Calculated properties

crystal & space group & system & functional & remark & result & expt. \\
\hline
SnS & P4/nmm & - & r2SCAN+rVV10 & - & volume 25.3 Å^3/atom & SnS (Pnma): volume 24.54 Å³/atom (diffraction) \\
cubic spinel ZnGa$_2$O$_4$ & - & (001) biaxial strain, ε = +0.5% & HSE06 hybrid DFT & - & volume 10.4 Å^3/atom & - \\
Ru2FeAl & Fm-3m & spins parallel & DFT (PBEsol) & - & lattice parameter a 5.899 angstrom; density ρ 9.221 g/cm^3; mean nearest-neighbour distance 2.554 angstrom & - \\
MnCo2Pb & Fm-3m & -0.75% uniaxial strain along [001] & DFT-LDA & - & density of states within about 0.2 eV of the Fermi energy 0.373 states/eV per atom; Fermi-surface average of v$_F$ 5.101 10⁵ m/s; spin polarization ratio near the Fermi energy 64.79 %; maximum atom-resolved spin moment 3.061 μ_B & - \\
tetragonal ordered ReAl$_{0.5}$Ga$_{0.5}$Si & No. 99 & - & PET-OMAD-S (machine-learned potential) & - & volume 13.5 Å^3/atom & - \\
C4H10Se & P21 & at 1 GPa & r2SCAN+D3(BJ) & - & theoretical smallest valence-to-conduction band gap at the same k-point 3.863 eV & - \\
monoclinic Ta$_2$Mo$_4$C$_3$ & No. 12 & (001) biaxial strain, ε = -2.4% & DFT (PBEsol) & - & density of states within about 0.2 eV of the Fermi energy 0.408 states/eV per atom; ΔE vs. the undeformed cell 24.17 meV per atom; half-trace of the in-plane stress tensor (compression negative) -12.94 GPa & - \\
FePt3Co8 & P2/m & - & PET-OMat-S (machine-learned potential) & without LO-TO splitting & highest-frequency Γ mode without LO–TO splitting 244 cm⁻¹ & - \\
tetragonal Gd$_2$MoO$_6$ & No. 121 & - & HSE06 hybrid DFT & - & maximum atom-resolved spin moment 6.846 μ_B & - \\
trigonal RhSn$_4$ & No. 152 & under an applied pressure of 2 GPa & PET-OMAD-S (machine-learned potential) & - & volume 22.2 Å^3/atom & - \\
cubic CaVO3 & Pm-3m & - & r2SCAN+rVV10 & - & density of states within about 0.2 eV of the Fermi energy 0.299 states/eV per atom; spin polarization ratio near the Fermi energy 73.65 %; maximum atom-resolved spin moment 0.829 μ_B & - \\
monoclinic Hf$_6$AlGa$_2$N$_3$ & No. 12 & - & HSE06 hybrid DFT & - & density of states within about 0.4 eV of the Fermi energy 0.287 states/eV per atom & - \\
orthorhombic TaNb$_{11}$ & No. 71 & (010) biaxial strain, ε = +0.5% & DFT (PBEsol) & - & density of states within about 0.4 eV of the Fermi energy 1.415 states/eV per atom; ΔE vs. the undeformed cell 0.353 meV per atom; half-trace of the in-plane stress tensor (compression negative) 0.877 GPa & - \\
tetragonal Ca$_3$Ag$_2$Al & No. 123 & - & revTPSS & - & density of states within about 0.2 eV of the Fermi energy 0.658 states/eV per atom & - \\
Ruddlesden–Popper Sr$_4$Ti$_3$O$_{10}$ & - & - & DFT (PBEsol) & - & volume 12.5 Å^3/atom & - \\
PbCu3S2Se2 & Fmm2 & - & HSE06 hybrid DFT & - & volume 21.6 Å^3/atom & - \\
C3H8ClNO4 & P21/c & - & PBE0 & - & theoretical smallest valence-to-conduction band gap at the same k-point 9.133 eV & - \\
monoclinic C$_2$H$_5$Cl & No. 14 & under an applied pressure of 1 GPa & HSE06+D3(BJ) & - & theoretical smallest valence-to-conduction band gap at the same k-point 7.322 eV & - \\
tetragonal SrCo$_2$SiGe & No. 107 & in the unit cell of SrRh$_2$SiGe & DFT-LDA & - & density of states within about 0.2 eV of the Fermi energy 0.724 states/eV per atom; spin polarization ratio near the Fermi energy 21.70 %; maximum atom-resolved spin moment 0.277 μ_B & - \\
monoclinic ordered Sn$_{0.5}$Ge$_{0.5}$Se$_{0.125}$S$_{0.125}$Te$_{0.75}$ & No. 6 & (001) biaxial strain, ε = -2% & HSE06 hybrid DFT & - & lattice parameter a 7.197 angstrom; b-axis length 4.158 angstrom; lattice parameter c 15.25 angstrom; density ρ 6.048 g/cm^3; mean nearest-neighbour distance 2.824 angstrom; shortest Sn–X distance (X in the first shell) 2.682 angstrom & - \\
Zn6SSe2Te3 & Pm & +1.5% biaxial strain in the (001) plane & r2SCAN+rVV10 & - & theoretical smallest valence-to-conduction band gap at the same k-point 1.448 eV & - \\
monoclinic CH$_4$N$_2$S & No. 14 & under an applied pressure of 8 GPa & HISS & doubtful & m$_h$* (harmonic average over directions) 1.398 mₑ & - \\
Ag2POF5 & Imm2 & - & HSE06 hybrid DFT & - & theoretical smallest valence-to-conduction band gap at the same k-point 3.781 eV & - \\
tetragonal SrSnO$_3$ & - & under an applied pressure of 3 GPa & DFT (PBEsol) & - & median optical excitation energy 8.747 eV & - \\
ZrNi6Zn & P-6m2 & - & SevenNet-l3i5 (machine-learned potential) & without LO-TO splitting & highest-frequency Γ mode without LO–TO splitting 281 cm⁻¹ & - \\
orthorhombic CaAu$_2$SiS$_4$ & No. 23 & - & r2SCAN meta-GGA & - & volume 23.4 Å^3/atom & - \\
urea phase IV (CH$_4$N$_2$O) & - & under an applied pressure of 0.5 GPa & rVV10 & - & lattice parameter a 3.811 angstrom; b-axis length 7.122 angstrom; lattice parameter c 4.709 angstrom; density ρ 1.561 g/cm^3; mean nearest-neighbour distance 1.084 angstrom; shortest O–X distance (X in the first shell) 1.272 angstrom & - \\
HfZrLiCuSn4 & Pmm2 & - & optB86b-vdW & - & volume 20.1 Å^3/atom & - \\
triclinic C$_{18}$H$_8$B$_2$N$_4$O$_4$ & No. 2 & under an applied pressure of 2 GPa & rVV10 & without LO-TO splitting & highest-frequency Γ mode without LO–TO splitting 3204 cm⁻¹ & - \\
InAl2 & P-3m1 & -3% biaxial strain in the (0001) plane, other dimensions held & r2SCAN meta-GGA & - & density of states within about 0.2 eV of the Fermi energy 0.391 states/eV per atom; Fermi-surface average of v$_F$ 13.33 10⁵ m/s; ΔE vs. the undeformed cell 19.99 meV per atom; half-trace of the in-plane stress tensor (compression negative) -5.899 GPa & - \\
tetragonal Ta$_2$Ni & No. 139 & - & r2SCAN meta-GGA & - & density of states within about 0.2 eV of the Fermi energy 0.967 states/eV per atom; Fermi-surface average of v$_F$ 3.855 10⁵ m/s; elastic stiffness c11 227.7 GPa; elastic stiffness c12 215.9 GPa; elastic stiffness c13 182.0 GPa; elastic stiffness c33 297.9 GPa & - \\
β-quartz SiO$_2$ & - & - & evGW@r2SCAN & - & theoretical VBM–CBM gap 9.73 eV & SiO2 (P3121): band gap 8.6 eV (XPS valence edge plus core-level electron energy loss onset) \\